At the r2SCAN+D3(BJ) level, a sheet of monoclinic indium monoselenide (C2/m) (layer number N = 1) shows a formation energy of -0.52 eV/atom.
According to DFT-PBE, rock-salt zirconium nitride has a formation energy of -1.76 eV/atom. In experiments on ZrN (Fm-3m), the formation enthalpy is -87 kcal/mol (298 K).
According to PET-OMat-S+D3(BJ) (machine-learned potential), a sheet of In6Se5S (Cm) (layer number N = 1) has a formation energy of -0.44 eV/atom.
According to PET-OMat-S (machine-learned potential), Ni3Sn4 (C2/m) has a formation energy of -0.23 eV/atom. When it is measured, the formation enthalpy is -168 kJ/mol (solution calorimetry in liquid tin).
According to DFT-r2SCAN, SnSi2CGe2 (Cm) has a formation energy of 0.35 eV/atom.
According to DFT (LDA), PbSnSe2 (R-3m) (remark: doubtful: it includes the strain energy of another functional's geometry) has a formation energy of -0.45 eV/atom.
According to MACE-MPA-0 (machine-learned potential), Pb4SnS5 (Immm) has a formation energy of -0.51 eV/atom.
At the DFT (LDA) level, HfSnSi2O8 (P1) (remark: doubtful: it includes the strain energy of another functional's geometry) shows a formation energy of -2.70 eV/atom.
At the r2SCAN+SOC level, BaSr2Ca15 (C2/m) (remark: doubtful: it includes the strain energy of another functional's geometry) shows a formation energy of 0.02 eV/atom.
At the DFT-PBE level, a sheet of Hf2Sn2TeS3Se4 shows a formation energy of -0.80 eV/atom.
At the PBE+D3(BJ) level, chalcopyrite CuBSe2 (remark: doubtful: it includes the strain energy of another functional's geometry) shows a formation energy of -0.09 eV/atom.
At the DFT-PBE level, Cd2Mg3ZnO6 (Cm) shows a formation energy of -1.89 eV/atom.